* HgMg₂SeTe₂ (space group I4̄m2): HSE03 calculated bandgap 1.29 eV
* ZrMoP (space group P-62m), +1.6% biaxial strain in the (0001) plane: PBEsol calculated bandgap 0.00 eV
* germanium nitride (space group I4̄3d), +1.5% biaxial strain in the (111) plane: PBE0@PBE calculated bandgap 3.65 eV
* CuPt-ordered GaAs₀.₅Sb₀.₅, -2.25% biaxial strain in the (0001) plane, other dimensions held: LDA calculated bandgap 0.00 eV; vs lab value: unstrained GaAs0.5Sb0.5 (alloy, F-43m): band gap 0.81 eV
* Na2PdC2 (space group P-3m1): HSE06 calculated bandgap 1.51 eV; vs lab value: smallest direct gap 2.09 eV (powder, diffuse reflectance)
* Cd5SeTe4 (space group R3m), +0.8% biaxial strain in the (0001) plane: r2SCAN+rVV10 calculated bandgap 0.86 eV; vs lab value: unstrained Cd5SeTe4 (alloy, F-43m): band gap 1.43 eV (photoluminescence)
* In₂GaAlN₄ (space group P3m1), -1.6% biaxial strain in the (0001) plane: HSE06@PBE calculated bandgap 1.46 eV
* ordered Hf₀.₂₅Ti₀.₇₅Si (space group Pmmm), at 7.5 GPa: LDA calculated bandgap 0.00 eV